First-principles data

Within EAM (force field), monoclinic ordered W0.375Mo0.625 (C2, No. 5) is found to have an atomic volume of 15.8 Å³ per atom.
Within SevenNet-0 (machine-learned potential), TiPb2O6 (P-31m) is found to have an atomic volume of 12.6 Å³ per atom.
Li3PSe4 (Pmn21) (at 3 GPa) was studied in PBEsol, where its atomic volume equals 20.6 Å³ per atom.
Within r²SCAN, orthorhombic ordered Sn0.25Si0.75Pb (Amm2, No. 38) is found to have an atomic volume of 31.8 Å³ per atom.
tetragonal CoAgSn4 intermetallic (P4/mmm, No. 123) was studied in PET-OMat-S (machine-learned potential), where its atomic volume equals 23.2 Å³ per atom.
Within rVV10, trigonal AlGeTe3 (P-31m, No. 162) is found to have an atomic volume of 30.8 Å³ per atom.
hexagonal CaAgBi intermetallic (P63mc, No. 186) was studied in WC, where its atomic volume equals 25.9 Å³ per atom.
γ′-gallium(II) selenide was studied in rev-vdW-DF2, where its atomic volume equals 25.0 Å³ per atom. In the lab, GaSe (P63/mmc) shows a volume of 24.13 Å³/atom (diffraction).